Computed values

Calculations on HfSnO4 (Pmmm) with DFT-PBEsol yield a volume of 12.3 Å³ per atom.
With PET-MAD-S 1.6 (machine-learned potential), we obtain for PbSi5Ge6 (Cm) a volume of 22.9 Å³ per atom.
With PBE+D3(BJ), we obtain for ordered BiSbTe$_{0.25}$Se$_{2.75}$ (Pm) a volume of 27.7 Å³ per atom.
Calculations on C54 titanium disilicide (Fddd) with PET-MAD-S 1.6 (machine-learned potential) yield a volume of 13.9 Å³ per atom. In the lab, TiSi2 (Fddd) shows a volume of 14.14 Å³/atom (diffraction).
With DFT-PBE, we obtain for B$_{3}$P$_{2}$Sb (P3m1) a volume of 13.9 Å³ per atom.
Calculations on WSiC$_{2}$ (P6$_{3}$mc) with PET-MAD-S 1.6 (machine-learned potential) yield a volume of 11.4 Å³ per atom.
With DFT-PBE, we obtain for GeSi2N4 (P21/m) a volume of 11.4 Å³ per atom.
With DFT-PBE, we obtain for ordered Ga$_{0.6}$Al$_{0.4}$As (Cm) a volume of 23.9 Å³ per atom.
With MACE-MPA-0 (machine-learned potential), we obtain for AlBAs2 (P-4m2) a volume of 18.6 Å³ per atom.
Calculations on hcp Ag (P63/mmc) with EAM (force field) yield a volume of 17.1 Å³ per atom. In the lab, it shows a volume of 17.81 Å³/atom (diffraction).
With MACE-MPA-0 (machine-learned potential), we obtain for ordered In$_{0.5}$Ga$_{0.5}$Sb (P3m1) a volume of 32.9 Å³ per atom.
Calculations on rhombohedral aluminum carbide (R-3m) with DFT (LDA) yield a volume of 11.2 Å³ per atom. In the lab, it shows a volume of 11.42 Å³/atom (diffraction).